compound	symmetry	case	functional	result	experiment
CsAgO	I4/mmm	-2% biaxial strain in the (001) plane	DFT-PBE	lattice constant a 10.21 Å; lattice constant c 6.389 Å; density 5.122 g/cm³; mean distance to the nearest neighbour 2.365 Å; shortest distance from O to its first shell of neighbours 2.064 Å; longest distance from O to its first shell of neighbours 2.064 Å	unstrained CsAgO (I4/mmm): a = 10.243, c = 6.168 Å (diffraction); unstrained CsAgO (KAgO type, I-4): density 5.26 g/cm³ (X-ray density)
CsRbFCl	P4mm	+0.5% [110] uniaxial strain	DFT-PBE	lattice constant a 4.475 Å; lattice constant c 7.137 Å; density 3.170 g/cm³; mean distance to the nearest neighbour 2.946 Å; shortest distance from Rb to its first shell of neighbours 2.699 Å; longest distance from Rb to its first shell of neighbours 2.699 Å	-